BC8 Si, neutral monovacancy (VSi), supercell size: 32 atoms by DFT (PBE) → mean outward displacement of first-shell atoms from the defect site -0.397 Å, largest displacement magnitude among host-lattice atoms 1.134 Å
NaGeN(112̄0) surface (P6₃mc, #186), 6.2-Å-thick slab by DFT (PBE) → conduction band minimum below the vacuum level 2.3 eV
Al₂NP(112̄0) surface (P3m1, #156), 8.6-Å-thick slab by HSE06 hybrid DFT → conduction band minimum below the vacuum level 3.5 eV
Sn₃Si₅ (P4̄3m, #215) by WC → B0 67 GPa
SiC(010) surface (Cm, #8), 4.3-Å-thick slab by DFT (PBEsol) → mean NN distance 1.705 Å, film thickness (nucleus to nucleus) 3.800 Å, shortest interatomic distance d_min 1.483 Å
MgZnO₂(112̄0) surface (R3̄m, #166), 4.6-Å-thick slab by DFT (PBE) → E_vac − E_VBM 4.4 eV
rutile-type SiO₂ by DFT-LDA → E_form -3.1 eV atom⁻¹ [experimental value: formation enthalpy -874.4 kJ/mol (stishovite, 298 K)]
BiSbMnFeO₆ (R3, #146) by DFT (PBEsol) → mass density 7.591 g/cm^3, mean NN distance 1.992 Å, unit cell dimension a 5.472 Å, lattice parameter c 13.61 Å, average distance from Bi to its 6 nearest neighbors 2.411 Å, average distance from Sb to its 6 nearest neighbors 2.319 Å
orthorhombic GeS (Pnma), sheet, 3 layers by rev-vdW-DF2 → calculated Eg 1.3 eV [experimental value: GeS (Pnma): band gap 1.6 eV (nanostructure, 60 layers, absorption edge)]
Y3Ga2InN6 (Cm) by MACE-MPA-0 (machine-learned potential) → volume 13 Å3/atom
Al₁₀Ga₂C₃ (C2, #5) by SevenNet-l3i5 (machine-learned potential) → B0 53 GPa
Ta(110) surface (Im3̄m, #229), 20.9-Å-thick slab by DFT-LDA → calculated Eg 0.0 eV [experimental value: bulk Ta (Im-3m): band gap 0 eV (a metal, no gap)]
In₂SeS(100) surface (Pmn2₁, #31), 4.0-Å-thick slab by DFT (PBEsol) → E_vac − E_VBM 5.5 eV
β-BiAsO₄ by HSE06@PBE → calculated lowest direct band-gap energy E_dir 4.247 eV
Pb2RuSnO6 (I4/m) by r2SCAN+rVV10 → near-Fermi-level density of states (DOS, window half-width ≈ 0.4 eV) 0.235 states/eV per atom, near-EF spin polarization -89.44 %, maximum local spin moment 1.460 Bohr magnetons
Hf₂N₂ClBr (R3m, #160), 2D slab, N = 3 layers by r2SCAN+rVV10 (remark: doubtful) → E_vac − E_VBM 6.2 eV
Hf3Ti3N4O6 (Amm2), Cl substituting for O (next to 4 Ti), 16.7% Cl by rVV10 → net magnetic moment of the simulation cell (spin only) 1 Bohr magnetons, maximum local spin moment 0.794 Bohr magnetons
CoFe(010) surface (P2₁/m, #11), 10.0-Å-thick slab by DFT (PBE) → near-Fermi-level density of states (DOS, window half-width ≈ 0.2 eV) 0.916 states/eV per atom, near-EF spin polarization -68.05 %, maximum local spin moment 2.796 Bohr magnetons
Sb2Se2Te (R-3m) by revPBE+D3(BJ) (remark: doubtful: the gap is so narrow that the bands may be crossed or inverted) → calculated lowest direct band-gap energy E_dir 0.091 eV
Rb2SBr3I3 (R3m), Sr substituting for Rb (site 1 of 2), 25% Sr by revPBE+D3(BJ) (remark: doubtful) → net magnetic moment of the simulation cell (spin only) 0.097 Bohr magnetons, maximum local spin moment 0.040 Bohr magnetons
GeSn2N4 (P21/m) by SCAN (remark: doubtful) → directional harmonic mean hole mass ⟨1/mh*⟩⁻¹ 4.509 mₑ
hcp Al(112̄0) surface (P6₃/mmc, #194), 4.3-Å-thick slab by DFT (PBE) → work function Φ 4.1 eV [experimental value: Al (phase not stated): work function 4.3 eV (typical value, very clean surface)]
Cs₄NF(010) surface (C2/m, #12), 4.5-Å-thick slab by DFT (PBE) (remark: doubtful) → work function Φ 1.8 eV
CuCl (P4₂/ncm, #138), 2D slab, N = 3 layers by PBE+D3(BJ) → energy of cleavage 0.3 J m-2
WSiC₂ (P3m1, #156), neutral Si on the C site (SiC) (next to 4 Si), 32-atom simulation cell, with respect to the elemental phases by revTPSS (remark: doubtful: it includes the strain energy of another functional's geometry) → defect formation enthalpy ΔHf 3.1 eV
MgO(110) surface, 6.0-Å-thick slab by DFT (PBEsol) → conduction band minimum below the vacuum level 2.9 eV [experimental value: MgO (Fm-3m): electron affinity 0.85 eV]
InGaAlP₃ (P3m1, #156) by PET-MAD-S 1.6 (machine-learned potential) → B0 74 GPa
zinc blende SnGe by DFT (PBEsol) → volume 29 Å3/atom
LaYO₂I₂ (Imma, #74) by PBE+D3(BJ) (remark: doubtful) → electron effective mass 1.00 mₑ
GeO (P4/nmm, #129), 2D slab, N = 3 layers by rev-vdW-DF2 → E_vac − E_VBM 5.1 eV
PbCd₄S₅ (C2/m, #12), neutral vacancy on the S sublattice (VS) (next to 6 Cd), 30-atom simulation cell, with respect to the elemental phases by DFT (PBEsol) → defect formation enthalpy ΔHf 2.9 eV
VTa₂NbC₄ (Pmm2, #25) by DFT-LDA → near-Fermi-level density of states (DOS, window half-width ≈ 0.4 eV) 0.430 states/eV per atom